Ni [Fm-3m] by vdW-DF-cx → Ni spin moment 0.68 Bohr magnetons [lab value: ordered moment = 0.6 μB (fcc, for Ni, 0 K, neutron diffraction)]
gray tin (Sn) by r2SCAN, at 300 K with vibrations → average volume per atom 35.6 Å³ per atom [lab value: volume = 34.19 Å³/atom (diffraction)]
defect chalcopyrite ZnGa2Se4 by PBE+D3 → formation enthalpy -0.62 eV/atom
Rb2Cu2TiS4 [P42/mcm, #132] by GGA-PBE → formation enthalpy -1.07 eV/atom
L12 CrPt3 [Pm-3m, #221] by BLYP → average volume per atom 15.9 Å³ per atom [lab value: volume = 14.52 Å³/atom (diffraction)]
NaBrO3 [P213, #198] by BEEF-vdW → isotropic modulus of rigidity 15.0 GPa, Young's modulus (isotropic average) 37.2 GPa, ν_iso 0.242, second-order elastic constant C11 44.9 GPa, second-order elastic constant C12 13.7 GPa, second-order elastic constant C13 13.7 GPa [lab value: shear modulus = 16.68 GPa (cubic, single crystal, 298 K, Hill average of single-crystal constants, adiabatic, ultrasonic pulse), Poisson's ratio = 0.265 (cubic, single crystal, 298 K, Hill average of single-crystal constants, adiabatic, ultrasonic pulse), C11 = 57.3 GPa (single crystal), C12 = 17.6 GPa (single crystal)]
NaBO2 [R-3c, #167] by SCAN → average volume per atom 10.5 Å³ per atom [lab value: volume = 11.08 Å³/atom (diffraction)]
KBO2 [R-3c, #167] by optB86b-vdW → average volume per atom 14.0 Å³ per atom [lab value: volume = 14.37 Å³/atom (diffraction)]
Ni2P [P-62m, #189] by MACE-MPA-0 (a learned potential that was trained on PBE), at its own relaxed structure and not DFT's → formation enthalpy -0.49 eV/atom [lab value: formation enthalpy = -44 kcal/mol, or -0.636 eV/atom (298 K)]
defect stannite HgIn2Te4 by r2SCAN+D3 → second-order elastic constant C33 39.8 GPa, second-order elastic constant C44 19.2 GPa, second-order elastic constant C66 26.1 GPa [lab value: C33 = 44.7 GPa (defect stannite, single crystal, 77 K, ultrasonic), C44 = 21.4 GPa (defect stannite, single crystal, 77 K or room temperature, ultrasonic pulse superposition), C66 = 24.1 GPa (defect stannite, single crystal, ultrasonic pulse superposition)]
CsBa2SnS4Cl [P21/c, #14] by r2SCAN0 → calculated minimum direct energy gap 4.85 eV
calcite-type MgCO3 by PBE+D3 → formation enthalpy -2.09 eV/atom [lab value: formation enthalpy = -1112.9 kJ/mol (298 K)]